As measured, GaAs (F-43m) has a volume of 22.59 Å³/atom (diffraction). With DFT-LDA, we obtain for GaAs (gallium arsenide) a volume of 22 A^3/atom. Calculations on Ca1 Hf2 O5 [Cmcm] ((001) plane strained biaxially by -0.75%) with DFT (r2SCAN) yield a volume of 14 A^3/atom. With DFT (PBEsol), we obtain for N3 V2 Zr1 [P-3m1] a volume of 10 A^3/atom. In the lab, ScAs (Fm-3m) shows a volume of 20.39 Å³/atom (diffraction). With DFT (PBE), we obtain for rock-salt ScAs [Fm-3m] a volume of 21 A^3/atom. With PET-OMAD-S (machine-learned potential), we obtain for ordered InAs₀.₅Sb₀.₅ [R-3m] ((10-10) plane strained biaxially by +1%) a volume of 25 A^3/atom. Experiment gives Ba2NiMoO6 (Fm-3m) a volume of 13.03 Å³/atom (diffraction). With SevenNet-0 (machine-learned potential), we obtain for double perovskite Ba₂NiMoO₆ [Fm-3m] (remark: not the ground state) a volume of 14 A^3/atom. Calculations on Ba2ZrTiO6 [P4/mmm] (+1.5% biaxial strain in the (110) plane) with rigid-ion Morse (force field) yield a volume of 14 A^3/atom. With DFT (PBEsol), we obtain for TlInN2 [P3m1] a volume of 16 A^3/atom. Calculations on Ni1 Ru1 Si2 [P2₁] with DFT (PBEsol) yield a volume of 12 A^3/atom. Calculations on Cd1 F5 Fe1 [P2₁/c] with PBE+U yield a volume of 15 A^3/atom. Measurements on CoNiSn (P63/mmc) find a volume of 12.76 Å³/atom (diffraction). Calculations on CoNiSn [P3m1] with DFT (PBE) (remark: doubtful) yield a volume of 14 A^3/atom. Calculations on ordered W₀.₂₅Mo₀.₇₅S₂ [Cm] (under uniaxial strain of +1% in the [010] direction) with PBE+D3(BJ) yield a volume of 17 A^3/atom. Calculations on Co3 Cu2 Pd1 [P3m1] with revPBE yield a volume of 12 A^3/atom. With DFT (r2SCAN), we obtain for Cu2 Ge1 Pb1 S4 [I-4] ((001) plane strained biaxially by -1.2%) a volume of 22 A^3/atom. With DFT (PBEsol), we obtain for Ag1 Cu4 Pt1 [Pm] ((001) plane strained biaxially by +0.5%) a volume of 13 A^3/atom. With DFT (PBEsol), we obtain for As1 B1 Ga1 P1 [P3m1] ((0001) plane strained biaxially by -0.8%) a volume of 16 A^3/atom. Experiment gives PbSe (Fm-3m) a volume of 28.67 Å³/atom (298 K, diffraction). With MACE-MPA-0 (machine-learned potential), we obtain for B1 lead selenide a volume of 30 A^3/atom. Calculations on Fe2 Ni3 Pd2 Ru1 [Pmm2] ((010) plane strained biaxially by -1.5%) with PET-OMat-S (machine-learned potential) yield a volume of 12 A^3/atom. Calculations on Co1 Pt1 W2 [Pmm2] (at a pressure of 4 GPa) with EAM (force field) yield a volume of 15 A^3/atom. Experiment gives unstrained Ba3ZrRu2O9 (P63/mmc) a volume of 13.76 Å³/atom (diffraction). With PET-OMAD-S (machine-learned potential), we obtain for Ba3ZrRu2O9 [P63/mmc] (-2.4% biaxial strain in the (0001) plane) a volume of 13 A^3/atom. With GFN1-xTB (tight binding), we obtain for Pt3 S2 Se4 [Cm] (under uniaxial strain of +1% in the [001] direction) (remark: doubtful: it relaxed to a cell whose proportions differ from the given one's by over 8%) a volume of 19 A^3/atom. Measurements on unstrained Na3PS4 (P-421c) find a volume of 21.44 Å³/atom (300 K, diffraction). With optB88-vdW, we obtain for beta-sodium thiophosphate (under uniaxial strain of +1.5% in the [111] direction) a volume of 21 A^3/atom. In the lab, unstrained ZrSiO4 (I41/amd) shows a volume of 10.90 Å³/atom (diffraction). With PET-OMat-S (machine-learned potential), we obtain for ZrSiO₄ (zirconium silicate) [I4₁/amd] ((001) plane strained biaxially by +1.5%) a volume of 11 A^3/atom. Calculations on Mo1 N2 Zr1 [P4/mmm] with revTPSS yield a volume of 11 A^3/atom. Measurements on LaMnO3 (Pnma) find a volume of 12.24 Å³/atom (298 K, diffraction). With CHGNet 0.3.0 (machine-learned potential), we obtain for cubic perovskite lanthanum manganite a volume of 12 A^3/atom. Calculations on Ba1 Hf1 O6 Pb1 Zr1 [Pmmm] with optB88-vdW yield a volume of 15 A^3/atom. Experimentally, unstrained Ag2O (Pn-3m) has a volume of 17.98 Å³/atom (diffraction). With DFT-LDA, we obtain for cubic silver oxide ((001) plane strained biaxially by +0.8%) a volume of 17 A^3/atom. With MACE-MPA-0 (machine-learned potential), we obtain for Fe1 Mn1 Ni1 Pt1 [Pmmm] ((001) plane strained biaxially by -1.6%) a volume of 13 A^3/atom. With PET-OMat-S (machine-learned potential), we obtain for CaPbTi2O6 [P4/mmm] a volume of 12 A^3/atom. Calculations on In1 O3 Sc1 [R-3] with DFT (r2SCAN) yield a volume of 12 A^3/atom. Calculations on CsScMo₂O₈ (cesium scandium molybdate) [P-3m1] (under uniaxial strain of -1% in the [1-100] direction) with CHGNet 0.3.0 (machine-learned potential) yield a volume of 21 A^3/atom. Calculations on Hf2 S6 Ti1 [C2/m] ((001) plane strained biaxially by -2%) with DFT-LDA yield a volume of 19 A^3/atom.